Computed values

(110) ordered Cd₀.₅Zn₀.₅S surface [I4̄2d], thickness t = 6.0 Å by r²SCAN → theoretical smallest valence-to-conduction band gap at the same k-point 2.483 eV
Sn4SSe7 [Cm], sheet, 1 layer by SCAN → theoretical smallest valence-to-conduction band gap at the same k-point 1.168 eV
KNa2VO4 [I-42m], (100) surface, 5.7 Å film by HSE → theoretical smallest valence-to-conduction band gap at the same k-point 4.930 eV
Li2CaBr4 [C2/m] by HSE → theoretical smallest valence-to-conduction band gap at the same k-point 5.927 eV, reciprocal of the direction-averaged inverse hole effective mass 1.153 m₀
Ca₂PbSnO₆, (010) slab, about 12 Å thick, orientation given in the ordered crystal's axes, with selenium in place of the outermost oxygen by HSE → theoretical smallest valence-to-conduction band gap at the same k-point 1.757 eV
Li₃LaAs₂, (101̄0) slab, thickness ~11 Å, Na replacing the outermost Li atoms by HSEsol → theoretical smallest valence-to-conduction band gap at the same k-point 0.566 eV
GeBi₂Se₄ [R3m] by GW (G0W0 from r2SCAN) → theoretical smallest valence-to-conduction band gap at the same k-point 0.471 eV
Tl2Pb2Se3 [C2/m], (110) surface, 4.1 Å film by HSE → theoretical smallest valence-to-conduction band gap at the same k-point 2.070 eV
(100) In₃GaAl₂N₆ surface [C2], thickness t = 14.9 Å by HSEsol → theoretical smallest valence-to-conduction band gap at the same k-point 2.010 eV
HfTeSe₄ [C2/m], two-dimensional (2D) nanosheet, layer count 2 by HSE03+SOC → theoretical smallest valence-to-conduction band gap at the same k-point 1.033 eV, reciprocal of the direction-averaged inverse hole effective mass 0.211 m₀
(112̄0) CsTlTe surface [P3m1], thickness t = 12.4 Å by HSE → theoretical smallest valence-to-conduction band gap at the same k-point 1.623 eV
ThCu2P2 [P-3m1], (11-20) surface, 4.0 Å film by GGA-PBEsol → theoretical smallest valence-to-conduction band gap at the same k-point 0.513 eV
SrSnS2F [P4/nmm], (100) surface, 7.8 Å film by HSE → theoretical smallest valence-to-conduction band gap at the same k-point 1.881 eV
CsHSe [P21/m], (110) surface, 10.8 Å film by HSE → theoretical smallest valence-to-conduction band gap at the same k-point 3.605 eV
Ag2GaBS4 [I-4], (100) surface, 5.5 Å film by GGA-PBEsol → theoretical smallest valence-to-conduction band gap at the same k-point 1.358 eV
(110) MgCu₂SiS₂Se₂ surface [Fmm2], thickness t = 5.5 Å by N12-SX → theoretical smallest valence-to-conduction band gap at the same k-point 2.738 eV
(112̄0) Li₆NCl₃ surface [P3̄m1], thickness t = 5.4 Å by HSE → theoretical smallest valence-to-conduction band gap at the same k-point 2.585 eV
(112̄0) Hg₂Zn₂S₃Te surface [P3m1], thickness t = 8.1 Å by HISS → theoretical smallest valence-to-conduction band gap at the same k-point 2.114 eV
bismuth phosphate (BiPO₄) [Cmcm], (100) facet, thickness t = 10.5 Å by GGA-PBEsol → theoretical smallest valence-to-conduction band gap at the same k-point 3.292 eV
SnZnS2 [Cm], sheet, 2 layers by GW (G0W0 from PBE) → theoretical smallest valence-to-conduction band gap at the same k-point 3.551 eV
HfZr2S6 [P-31m] by HSE06+D3 → theoretical smallest valence-to-conduction band gap at the same k-point 2.492 eV
BeZn3Te4 [I-42m], (100) surface, 14.9 Å film by r2SCAN+D3(BJ) → theoretical smallest valence-to-conduction band gap at the same k-point 1.358 eV
Bi₃SbS₆, (110) slab, about 8 Å thick, orientation given in the ordered crystal's axes, with oxygen in place of the outermost sulfur by HSE → theoretical smallest valence-to-conduction band gap at the same k-point 1.784 eV
(101̄1) ilmenite-type magnesium metagermanate surface, thickness t = 8.2 Å by HSE → theoretical smallest valence-to-conduction band gap at the same k-point 4.176 eV [experimental value: bulk MgGeO3 (Pbca): optical gap = 5.68 eV (polycrystal, 295 K, diffuse reflectance)]